At the DFT-r2SCAN level, orthorhombic Mg₂Ca₂AsS₂Cl [#44] shows a computed bandgap energy of 2.29 eV. According to WC, monoclinic ordered PbS₀.₄Se₀.₂Te₀.₄ [#12] has a mh* (harmonic average over directions) of 0.144 m0. At the LDA (VWN) level, trigonal ReNbS₃Se [#156] shows a magnetization M of 0.02 μB/atom. According to MACE-MPA-0 (machine-learned potential), tetragonal InAu₂Ti₃ [#123] has a V/N of 17.8 Å3/atom. At the DFT-r2SCAN level, rhombohedral Al₄Ag [#166] (+1% uniaxial strain along [11-20]) shows a lowest zone-center optical phonon frequency (negative if imaginary) of 74.96 cm⁻¹. According to r2SCAN+D3(BJ), HP1-SiS₂ (+2.4% uniaxial strain along [010]) (remark: without LO-TO splitting) has a highest optical phonon frequency at Γ of 604 cm⁻¹. Measurements on unstrained SiS2 (bulk chain structure of edge-sharing tetrahedra, Ibam) find a highest zone-centre phonon of 630 cm⁻¹ (Raman). According to MN15-L, L12-ordered Pt₃Ni (remark: doubtful: the run may have ended in a false, metastable or unconverged electronic or spin state) has a magnetization M of 0.00 μB/atom. According to DFT-PBEsol, Nb2WVC4 [Cm] has an elastic Debye temperature θD of 616.7 K. According to HISS, tetragonal Pt₂Hf [#139] has a computed bandgap energy of 0.00 eV. According to DFT-PBEsol, rhombohedral ordered Sn₀.₄Si₀.₁Ge₀.₅ [#160] has a V/N of 27.1 Å3/atom. At the DFT-PBEsol level, CsMgAs [P4/nmm] shows an elastic Debye temperature θD of 207.3 K. At the DFT-PBEsol level, orthorhombic AlAu₃ [#44] (remark: without LO-TO splitting) shows a highest optical phonon frequency at Γ of 279 cm⁻¹. According to PET-OMAD-S (machine-learned potential), trigonal WHf₃Ti₂C₃ [#156] has a Hill shear modulus of 75.68 GPa, a Young's modulus (Voigt–Reuss–Hill average) of 194.5 GPa, an elastic stiffness c11 of 314.1 GPa, an elastic stiffness c12 of 74.23 GPa, an elastic stiffness c13 of 71.05 GPa and an elastic stiffness c33 of 295.4 GPa. According to WC, trigonal Cd₂MgS₃ [#164] has a computed direct gap Eg,dir of 1.397 eV. According to DD-RSH-CAM, tetragonal AlBN₂ [#115] (at 10 GPa) has a computed direct gap Eg,dir of 5.294 eV. At the DFT-HSE06 level, tetragonal In₃NaP₂S₂ [#115] shows a V/N of 26.4 Å3/atom. At the PET-MAD-S 1.6 (machine-learned potential) level, tetragonal Sc₂As [#129] shows a V/N of 20.0 Å3/atom. According to SCAN, BaSrPtGe [R3m] has an E_f of -0.86 eV/atom. At the DFT-HSE06 level, orthorhombic CdCu₂SiSe₄ [#31] shows a lattice parameter a of 8.044 Å, a cell parameter along the b axis of 6.865 Å, a unit cell dimension c of 6.597 Å, a calculated density of 5.319 g cm⁻³, an average nearest-neighbour interatomic distance of 2.370 Å and a d_min(Se–first shell) of 2.289 Å. At the optB88-vdW level, tetragonal ordered W₀.₅Mo₀.₅Pt₂ [#123] (+0.8% uniaxial strain along [001]) shows a DOS within ~0.2 eV of EF of 0.721 states/eV per atom, an elastic strain energy of 0.844 meV/atom and a uniaxial stress (+ tensile, − compressive) of 2.220 GPa. According to MACE-MPA-0 (machine-learned potential), tetragonal Mg₄CsPAs₂ [#123] (+2% biaxial strain in the (100) plane) has an elastic strain energy of 3.242 meV/atom and a mean in-plane stress σ∥ (positive = tensile) of 0.960 GPa. At the DFT-PBEsol level, triclinic PtNiV₁₀ [#2] shows a compression modulus of 217 GPa. According to DFT-PBEsol, trigonal Zn₃Cd₃S₅Te [#156] (remark: without LO-TO splitting) has a highest optical phonon frequency at Γ of 328 cm⁻¹. According to DFT-PBEsol, orthorhombic ordered Hf₀.₅Ti₀.₅RuO₄ [#65] (remark: without LO-TO splitting) has a highest optical phonon frequency at Γ of 771 cm⁻¹. According to DFT-r2SCAN, hexagonal Hf₂S [#194] has a Hill shear modulus of 84.53 GPa, a Young's modulus (Voigt–Reuss–Hill average) of 211.9 GPa, an elastic stiffness c11 of 222.4 GPa, an elastic stiffness c12 of 90.92 GPa, an elastic stiffness c13 of 93.69 GPa and an elastic stiffness c33 of 297.4 GPa. According to DFT-PBEsol, Cs3RbAuI2Cl [Pm] (remark: without LO-TO splitting) has a highest optical phonon frequency at Γ of 104 cm⁻¹. According to PET-MAD-S 1.6 (machine-learned potential), KTlH2F4 [I422] has a lowest zone-center optical phonon frequency (negative if imaginary) of 57.77 cm⁻¹. At the DFT-PBEsol level, monoclinic In₂C₃N₆ [#12] shows a lowest zone-center optical phonon frequency (negative if imaginary) of 82.99 cm⁻¹, an average high-frequency dielectric constant of 5.548 and a directionally averaged long-wavelength refractive index of 2.356. According to r2SCAN+SOC, rhombohedral W₅Nb₂ [#166] (-0.5% biaxial strain in the (0001) plane) has a V/N of 16.3 Å3/atom. At the DFT-r2SCAN level, Sr3CaO4 [P-43m] shows a mh* (harmonic average over directions) of 2.477 m0, a maximum zone-centre vibrational frequency of the computational cell of 434.1 cm⁻¹ and an enthalpy of mixing ΔH_mix from the F-43m end members CaO and SrO of 9.589 meV/atom. According to TASK, Mo [Im-3m] (+1.6% biaxial strain in the (110) plane, other dimensions held) has a computed bandgap energy of 0.00 eV. Measurements on unstrained Mo (Im-3m) find a band gap of 0 eV (a metal, no gap). At the r2SCAN+D3(BJ)-ATM level, HfZrSe2Te2 [Cm] (-1.5% biaxial strain in the (100) plane) shows a DOS within ~0.2 eV of EF of 0.154 states/eV per atom, an elastic strain energy of 4.286 meV/atom and a mean in-plane stress σ∥ (positive = tensile) of -1.608 GPa.